{"compound": "Hf3GeO8", "space_group": "No. 215", "method": "r2SCAN+rVV10", "ΔE_f [eV per atom]": -3.4}
{"compound": "Ba3ThSe7", "space_group": "Imm2", "method": "r2SCAN+rVV10", "ΔE_f [eV per atom]": -1.9}
{"compound": "In3CuCa2", "space_group": "No. 156", "method": "r2SCAN", "ΔE_f [eV per atom]": -0.4}
{"compound": "Ga3NiHf2", "space_group": "No. 8", "method": "r2SCAN", "ΔE_f [eV per atom]": -0.6}
{"compound": "TlNa4", "space_group": "No. 87", "method": "r2SCAN", "ΔE_f [eV per atom]": -0.1}
{"compound": "CuMg2GaS4", "space_group": "I-42m", "method": "HSE06", "ΔE_f [eV per atom]": -1.1}
{"compound": "Al9Co3Nd2", "space_group": "No. 63", "method": "r2SCAN", "ΔE_f [eV per atom]": -0.5}
{"compound": "Al3CuSc2", "space_group": "No. 166", "method": "r2SCAN", "ΔE_f [eV per atom]": -0.5}
{"compound": "Ta8Cr3O24", "space_group": "No. 25", "method": "r2SCAN+U", "ΔE_f [eV per atom]": -3.0}
{"compound": "WSm3O6Cl3", "space_group": "No. 176", "method": "r2SCAN+rVV10", "ΔE_f [eV per atom]": -3.2}
{"compound": "scheelite-type silver perrhenate", "expt.": "formation enthalpy = -735.8 kJ/mol (evaluated thermochemical data)", "method": "r2SCAN+rVV10", "ΔE_f [eV per atom]": -1.4}
{"compound": "AuCa2N", "space_group": "No. 63", "method": "r2SCAN", "ΔE_f [eV per atom]": -0.9}